DFT results

Q: What does a calculation of effective masses (r2SCAN on HSE06+D3's structure, without spin-orbit coupling) give for SbSCl (#62)?
A: The average hole effective mass is 0.71 m₀, the conduction-band density of states effective mass is 1.21 m₀, the r2SCAN electron effective mass mn* (minimum over directions) is 0.30 m₀, the heaviest principal electron mass is 1.72 m₀, the splitting between the lowest and next conduction bands at the conduction band minimum is 0.39 eV and the valence-band DOS effective mass is 1.14 m₀.

Q: What does r2SCAN give for BaAg2SnS4 (I222)?
A: The density ρ is 4.90 g/cm3, the E_compound − E_competing phases is -44 meV atom⁻¹ and the atomization energy per atom is 3.79 eV/atom.
In experiments on it, the density is 4.994 g/cm³ (orthorhombic, directly measured density).

Q: What does r2SCAN+rVV10, from the optical spectrum give for Li2Ca3Hf8N12 (R-3m)?
A: The Drude plasma energy ħω_p is 4.22 eV.

Task: estimate the HSE06 result for KGeBrCl₂ (#62).
Answer: calculated electronic band gap 3.94 eV

Task: estimate the DD-r2SCANH with spin-orbit coupling result for ilmenite-type SnMgO₃ (#148).
Answer: lowest direct band-to-band transition energy minus band gap in DD-r2SCANH 0.21 eV

Q: What does r2SCAN+rVV10 give for TaSnCsS₅ (#1)?
A: The E_f is -1.01 eV/atom.

Task: estimate the r2SCAN result for CaPdP (P-6m2).
Answer: density ρ 4.95 g/cm3, E_compound − E_competing phases 11 meV atom⁻¹, atomization energy per atom 4.31 eV/atom and Fermi-level density of states 0.42 per eV per atom

Task: estimate the an independent-particle absorption spectrum (r2SCAN, shifted to HSE06's gap) result for thortveitite-type Cd₂As₂O₇ (#12) (remark: by direct transitions alone, 0.58 eV above the indirect gap).
Answer: photon energy at which the absorption coefficient reaches 1 μm⁻¹ 4.28 eV

Task: estimate the r2SCAN+rVV10 result for Hg₃AsSe₄Br (#186).
Answer: E_f -0.30 eV/atom

Q: What does r2SCAN+rVV10 give for SrBr₂ (#62)?
A: The E_f is -2.42 eV/atom.
In experiments on SrBr2 (P4/n), the formation enthalpy is -716 kJ/mol (298 K).

Task: estimate the r2SCAN result for AgPdHf₄ (#123).
Answer: density ρ 12.93 g/cm3, E_compound − E_competing phases 2 meV atom⁻¹, atomization energy per atom 5.71 eV/atom and Fermi-level density of states 0.60 per eV per atom

Task: estimate the r2SCAN result for PtSrGe (#187).
Answer: E_f -0.91 eV/atom

Q: What does r2SCAN+rVV10 give for CsHSO4 (P21/m)?
A: The net spin moment is 0.00 μB/atom.

Task: estimate the r2SCAN+rVV10 result for wurtz-kesterite ZnCu₂SiS₄.
Answer: static dielectric constant κ 8.7

Task: estimate the linear response in r2SCAN result for NaPdH3 (Pm-3m).
Answer: r2SCAN electron-phonon coupling strength 0.33

Q: What does r2SCAN give for SnCdNa₂ (#194)?
A: The density ρ is 4.23 g/cm3, the E_compound − E_competing phases is -62 meV atom⁻¹, the atomization energy per atom is 1.90 eV/atom and the Fermi-level density of states is 0.06 per eV per atom.

Task: estimate the r2SCAN result for ThSrN₂ (#166).
Answer: net spin moment 0.00 μB/atom

Task: estimate the HSE06 result for grumiplucite (HgBi₂S₄).
Answer: calculated electronic band gap 1.76 eV
As measured, HgBi2S4 (C2/m) has a band gap of 1.41 eV (powder, diffuse reflectance).

Q: What does r2SCAN give for TiVMoB2 (Pmc21)?
A: The E_f is -0.72 eV/atom.

Q: What does r2SCAN give for Ca3AsN (Pnma)?
A: The E_f is -1.30 eV/atom.

Q: What does PBEsol with the coupling to phonons give for TaPt2 (Immm)?
A: The Sommerfeld constant γ is 5.01 mJ/(mol K²).

Q: What does evGW0 from PBE give for AsTeI (#156)?
A: The evGW0 direct band gap is 1.39 eV.

Task: estimate the PBE result for V₂AlCoO₈ (#8) (remark: without LO-TO splitting).
Answer: highest optical phonon frequency at Γ 940 cm^-1

Q: What does rev-vdW-DF2 give for RbSnF3 (R3c)?
A: The E_f is -2.60 eV/atom.

Q: What does r2SCAN, from the Fermi surface give for CsRuPt3P2 (P4/nmm)?
A: The average unscreened plasma frequency is 3.11 eV.

Q: What does r2SCAN give for Ni₂YGe₂ (#139)?
A: The highest Γ-point phonon frequency without LO–TO splitting is 261 cm^-1, the minimum optical vibrational frequency is 73 cm^-1 and the vibrational frequency of yttrium moving in phase with its own copies is 127 cm^-1.

Q: What does phonons alone in r2SCAN, at 300 K give for Ir₂La₂Br (#187)?
A: The electron mean free path λ at room temperature (r2SCAN) is 2.6 nm.

Q: What does PBEsol give for AgPtSc₂ (#225) (wavelength: 633, thickness: 10)?
A: The spectrally averaged (400–700 nm) volume-normalised absorption of a small nanosphere in water is 23.7 μm² per μm³, the spectrally averaged (700–1350 nm) volume-normalised absorption of a small nanosphere in water is 9.4 μm² per μm³ and the avg. imaginary dielectric constant from band-to-band transitions (800–2500 nm) is 28.0.

Task: estimate the r2SCAN+U result for MnZnO₂ (#26).
Answer: V/N 12.6 Å³ per atom

Q: What does r2SCAN+rVV10 give for Li2TiTeO6 (R3)?
A: The net spin moment is 0.00 μB/atom.

Q: What does r2SCAN with the coupling to phonons give for Al₅Sr₅Si₃H₂ (#160)?
A: The γ (r2SCAN) is 17.92 mJ/(mol K²).

Q: What does r2SCAN give for TiNaCsO₃ (#63)?
A: The ε∞ (r2SCAN) is 3.45.